Relaxed structures from a DFT study of As on O's site in ZrO2 (P21/c); threefold O site, As relaxed off the site, like an interstitial beside a vacancy

They can include metastable forms, forms that only their symmetry keeps from distorting, and reference structures, such as a clean host or a free molecule. Many lattices were held, and may come from another functional.

A supercell with the defect (1 As, 47 O and 24 Zr atoms, charge +5), relaxed in r2SCAN:
72
Lattice="6.0116 -5.229 -5.2649 6.0116 5.229 -5.2649 9.4467 0 5.2437" pbc="T T T"
Zr 12.806 0.039 -9.146
O 11.878 -1.377 -7.868
O 11.516 1.281 -7.938
O 8.625 0.973 -7.15
Zr 10.285 -0.189 -6.866
Zr 15.574 -0.31 -6.689
Zr 7.296 -2.79 -6.375
Zr 7.348 2.377 -6.397
Zr 12.216 2.484 -6.2
O 14.245 -1.653 -6.063
O 9.065 -1.638 -6.015
O 8.975 3.592 -5.949
O 16.139 1.24 -5.365
O 11.556 -1.188 -5.305
O 10.816 1.296 -5.304
O 6.197 3.916 -5.228
O 6.255 -1.3 -5.119
O 16.602 -1.316 -5.136
O 13.381 1.544 -4.769
Zr 10.135 -2.314 -4.451
O 8.12 -3.503 -4.375
O 8.092 1.669 -4.447
Zr 15.042 2.753 -4.195
Zr 14.993 -2.392 -4.14
Zr 9.697 2.865 -4.087
Zr 6.84 0.213 -3.754
Zr 17.272 0.212 -3.745
Zr 12.126 0.252 -3.736
O 13.787 -0.933 -3.411
O 18.963 -0.926 -3.434
O 8.554 -1.263 -3.317
O 8.553 4.455 -3.271
O 5.359 1.311 -2.754
O 15.686 1.326 -2.775
O 10.502 1.368 -2.723
O 9.937 -3.561 -2.588
As 8.243 -2.879 -2.607
O 11.032 -1.279 -2.632
O 5.781 -1.352 -2.49
O 16.152 -1.336 -2.512
O 10.958 3.943 -2.527
O 12.648 -4.323 -1.967
O 12.932 1.011 -1.963
O 7.76 0.85 -1.908
O 2.522 0.972 -1.819
Zr 14.568 -0.205 -1.557
Zr 4.163 -0.195 -1.539
Zr 9.507 -0.146 -1.508
Zr 6.612 2.374 -1.203
Zr 11.684 -2.748 -1.072
Zr 11.674 2.384 -1.11
O 8.251 -1.756 -0.877
O 13.347 -1.654 -0.752
O 13.314 3.562 -0.814
O 15.213 -3.981 -0.153
O 4.964 1.293 -0.112
O 10.08 1.26 -0.101
O 15.23 1.259 -0.142
O 5.306 -1.269 0.141
O 10.54 -1.289 0.092
O 12.475 -3.549 0.73
O 12.435 1.636 0.734
O 7.294 1.705 0.711
Zr 14.115 -2.395 1.11
Zr 14.085 2.775 1.058
Zr 6.195 0.166 1.442
Zr 11.179 0.213 1.541
O 7.77 -0.962 1.732
O 12.868 -0.949 1.885
O 9.598 1.346 2.518
O 10.064 -1.344 2.72
Zr 8.503 -0.22 3.688

A supercell with the defect (1 As, 95 O and 48 Zr atoms, charge +5), relaxed in r2SCAN:
144
Lattice="-4.2939 10.4579 -5.2507 -4.2939 -10.4579 -5.2507 -6.8705 0 10.5227" pbc="T T T"
Zr -7.804 0.054 -9.078
O -9.137 1.278 -7.903
O -8.758 -1.348 -7.782
O -6.913 -4.326 -7.059
Zr -10.397 -0.248 -6.773
Zr -8.12 -2.835 -6.339
Zr -8.431 2.459 -6.171
O -6.332 3.421 -6.139
O -6.424 -1.605 -6.008
O -4.503 -9.208 -5.362
O -4.498 6.498 -5.36
O -4.533 -3.97 -5.347
O -9.81 1.239 -5.291
O -4.518 1.21 -5.33
O -9.203 -1.273 -5.147
O -7.304 1.565 -4.676
O -7.342 -3.496 -4.456
O -7.338 6.914 -4.466
Zr -5.65 -7.635 -4.141
Zr -10.768 -2.388 -4.133
Zr -5.643 -2.4 -4.122
Zr -5.609 2.781 -4.136
Zr -5.671 8.02 -4.15
Zr -8.546 -5.007 -3.738
Zr -3.459 -5.005 -3.73
Zr -8.546 0.165 -3.711
Zr -3.368 0.214 -3.711
Zr -8.526 5.434 -3.703
Zr -3.367 5.457 -3.705
O -6.84 4.256 -3.475
O -6.797 -6.09 -3.446
O -11.978 -0.864 -3.4
O -6.826 -0.923 -3.393
O -10.11 -3.874 -2.727
O -4.944 -3.903 -2.738
O -10.098 1.342 -2.702
O -4.96 1.341 -2.734
O -4.963 6.567 -2.738
O -4.503 -6.596 -2.483
O -4.472 -1.36 -2.515
O -9.637 -1.332 -2.505
O -9.646 3.882 -2.531
O -4.468 3.88 -2.528
O -2.584 -4.411 -1.859
O -7.71 0.922 -1.89
O -7.795 -4.338 -1.813
O -12.925 0.942 -1.757
O -2.633 0.868 -1.818
O -7.769 6.097 -1.823
Zr -6.125 -5.429 -1.518
Zr -11.221 -0.201 -1.529
Zr -6.02 -0.237 -1.515
Zr -6.024 5.016 -1.532
Zr -8.858 2.413 -1.174
Zr -3.799 -2.857 -1.115
Zr -8.974 -2.815 -1.09
Zr -3.815 2.399 -1.093
Zr -8.959 7.639 -1.1
O -7.223 -7.009 -0.809
O -2.083 -1.778 -0.832
O -7.255 -1.702 -0.786
O -7.178 3.485 -0.834
O -2.065 3.475 -0.8
O -7.237 8.707 -0.806
O -12.446 -1.648 -0.725
O -5.382 -3.976 -0.115
O -10.572 -3.912 -0.086
O -10.506 1.295 -0.067
O -5.371 1.258 -0.096
O -10.53 6.527 -0.109
O -5.386 6.501 -0.112
O -9.916 4.047 0.02
O -10.067 -6.474 0.119
O -10.081 -1.258 0.114
O -4.881 -1.301 0.112
O -4.883 3.961 0.11
O -4.965 -6.509 0.157
O -8.208 -3.477 0.81
O -3.041 1.719 0.829
O -8.196 1.754 0.782
Zr -11.34 2.911 0.848
O -8.206 7.02 0.825
O -8.294 -8.697 0.851
O -13.382 -3.431 0.861
O -13.349 1.742 0.92
Zr -11.663 -2.365 1.129
Zr -6.445 -2.43 1.076
Zr -6.453 2.844 1.11
Zr -6.593 -7.639 1.179
Zr -9.424 -4.972 1.521
Zr -9.24 0.14 1.457
Zr -4.265 0.21 1.53
Zr -9.32 5.495 1.537
O -7.698 -6.079 1.822
O -7.609 -0.858 1.797
O -2.514 -0.889 1.809
O -7.629 4.377 1.813
O -12.887 -0.757 1.99
O -12.922 3.967 1.972
O -5.798 -3.881 2.508
O -10.976 -3.847 2.545
O -5.853 1.345 2.53
O -10.977 6.557 2.526
O -10.491 -1.304 2.74
O -11.549 1.669 2.717
As -13.233 2.357 2.712
O -10.443 3.935 2.662
O -5.316 3.889 2.745
O -10.491 9.105 2.748
O -10.486 -6.562 2.77
O -5.363 -1.337 2.76
O -8.616 -4.322 3.409
O -8.873 0.867 3.367
O -3.506 0.868 3.445
O -8.616 6.139 3.458
Zr -6.875 -5.366 3.675
Zr -6.877 5.034 3.738
Zr -12.078 -5.443 3.755
Zr -11.913 -0.337 3.848
Zr -6.92 -0.209 3.761
Zr -11.971 5.1 3.766
Zr -4.695 2.397 4.149
Zr -9.863 -8.028 4.151
Zr -9.796 -2.886 4.179
Zr -9.801 2.476 4.224
Zr -9.797 7.637 4.158
O -8.096 3.51 4.448
O -8.083 -6.88 4.499
O -8.123 -1.714 4.454
O -6.302 1.276 5.14
O -10.908 -6.515 5.41
O -10.878 -1.336 5.396
O -5.783 -1.249 5.365
O -10.955 3.956 5.372
O -10.964 9.154 5.35
O -9.004 -3.638 6.05
O -9.072 1.764 6.081
Zr -7.329 -2.406 6.353
Zr -7.325 2.846 6.376
Zr -5.133 0.211 6.801
O -8.529 -0.899 7.069
O -8.517 4.374 7.081
O -6.684 1.355 7.792
Zr -7.799 -0.232 8.965

A supercell with the defect (1 As, 47 O and 24 Zr atoms, charge +5), relaxed in HSE06:
72
Lattice="6.0068 -5.2037 -5.2576 6.0068 5.2037 -5.2576 9.4308 0 5.2269" pbc="T T T"
Zr 12.801 0.039 -9.133
O 11.866 -1.367 -7.861
O 11.51 1.27 -7.929
O 8.629 0.977 -7.152
Zr 10.277 -0.192 -6.861
Zr 15.56 -0.311 -6.684
Zr 7.298 -2.774 -6.364
Zr 7.353 2.368 -6.387
Zr 12.205 2.466 -6.197
O 9.056 -1.625 -5.999
O 14.226 -1.633 -6.046
O 8.968 3.587 -5.931
O 16.134 1.232 -5.362
O 11.536 -1.191 -5.3
O 10.814 1.289 -5.3
O 6.193 3.898 -5.22
O 6.248 -1.292 -5.113
O 16.581 -1.313 -5.136
O 13.371 1.53 -4.78
O 8.095 1.657 -4.456
O 8.114 -3.482 -4.366
Zr 10.115 -2.307 -4.444
Zr 15.028 2.733 -4.201
Zr 14.979 -2.383 -4.145
Zr 9.692 2.852 -4.089
Zr 6.839 0.217 -3.751
Zr 12.12 0.246 -3.735
Zr 17.26 0.209 -3.745
O 13.767 -0.942 -3.4
O 18.933 -0.938 -3.424
O 8.545 -1.249 -3.315
O 8.542 4.429 -3.259
O 5.364 1.306 -2.75
O 15.68 1.318 -2.781
O 10.503 1.361 -2.723
O 9.906 -3.536 -2.578
As 8.23 -2.849 -2.598
O 11.016 -1.272 -2.635
O 5.776 -1.346 -2.489
O 16.128 -1.329 -2.516
O 10.943 3.928 -2.53
O 12.639 -4.288 -1.99
O 12.929 1.018 -1.984
O 7.762 0.86 -1.924
O 2.531 0.976 -1.827
Zr 14.552 -0.202 -1.567
Zr 4.163 -0.193 -1.543
Zr 9.501 -0.136 -1.516
Zr 6.608 2.366 -1.199
Zr 11.677 -2.732 -1.069
Zr 11.671 2.373 -1.113
O 8.249 -1.751 -0.891
O 13.296 3.559 -0.809
O 13.326 -1.631 -0.745
O 15.206 -3.961 -0.165
O 15.222 1.255 -0.153
O 4.968 1.288 -0.106
O 10.084 1.255 -0.11
O 5.302 -1.266 0.134
O 10.522 -1.284 0.084
O 12.473 -3.544 0.707
O 12.434 1.615 0.71
O 7.308 1.674 0.684
Zr 14.069 2.762 1.042
Zr 14.099 -2.382 1.094
Zr 6.201 0.158 1.431
Zr 11.173 0.211 1.532
O 7.76 -0.975 1.734
O 12.849 -0.955 1.886
O 9.597 1.336 2.504
O 10.05 -1.337 2.707
Zr 8.497 -0.22 3.671

A supercell with the defect (1 As, 47 O and 24 Zr atoms, charge +5), relaxed in PBEsol:
72
Lattice="5.9911 -5.2155 -5.237 5.9911 5.2155 -5.237 9.3928 0 5.191" pbc="T T T"
Zr 12.761 0.055 -9.098
O 11.475 1.284 -7.894
O 11.846 -1.374 -7.835
O 8.586 0.946 -7.091
Zr 10.255 -0.199 -6.836
Zr 15.521 -0.311 -6.674
Zr 7.321 2.362 -6.36
Zr 7.27 -2.793 -6.342
Zr 12.153 2.471 -6.166
O 14.197 -1.657 -6.057
O 9.039 -1.653 -6.015
O 8.962 3.555 -5.947
O 11.516 -1.185 -5.29
O 16.056 1.237 -5.348
O 10.765 1.282 -5.277
O 6.194 3.913 -5.208
O 6.243 -1.293 -5.104
O 16.549 -1.308 -5.133
O 13.317 1.566 -4.731
O 8.096 -3.495 -4.374
Zr 10.094 -2.313 -4.436
O 8.054 1.679 -4.411
Zr 14.99 2.755 -4.184
Zr 14.941 -2.376 -4.139
Zr 9.661 2.867 -4.073
Zr 6.813 0.213 -3.734
Zr 17.191 0.218 -3.743
Zr 12.07 0.253 -3.727
O 18.898 -0.894 -3.471
O 13.74 -0.911 -3.428
O 8.525 -1.243 -3.324
O 8.53 4.455 -3.276
O 15.608 1.324 -2.771
O 5.337 1.309 -2.736
O 10.453 1.366 -2.719
O 9.931 -3.565 -2.59
As 8.21 -2.865 -2.577
O 10.987 -1.279 -2.636
O 5.778 -1.354 -2.487
O 16.091 -1.334 -2.532
O 10.923 3.924 -2.534
O 12.594 -4.339 -1.945
O 7.722 0.831 -1.886
O 12.86 0.978 -1.941
O 2.508 0.946 -1.797
Zr 14.51 -0.215 -1.57
Zr 4.157 -0.2 -1.539
Zr 9.48 -0.146 -1.52
Zr 6.58 2.361 -1.201
Zr 11.623 -2.75 -1.086
Zr 11.62 2.373 -1.118
O 8.227 -1.765 -0.899
O 13.274 3.526 -0.855
O 13.299 -1.677 -0.793
O 15.129 -3.969 -0.17
O 15.152 1.254 -0.158
O 4.944 1.282 -0.122
O 10.029 1.26 -0.11
O 5.283 -1.259 0.13
O 10.499 -1.281 0.065
O 12.396 -3.513 0.727
O 7.247 1.729 0.72
O 12.367 1.66 0.735
Zr 14.032 2.776 1.024
Zr 14.055 -2.386 1.073
Zr 6.157 0.179 1.428
Zr 11.125 0.221 1.511
O 7.747 -0.932 1.682
O 12.825 -0.923 1.823
O 9.547 1.344 2.491
O 10.025 -1.344 2.676
Zr 8.465 -0.223 3.644
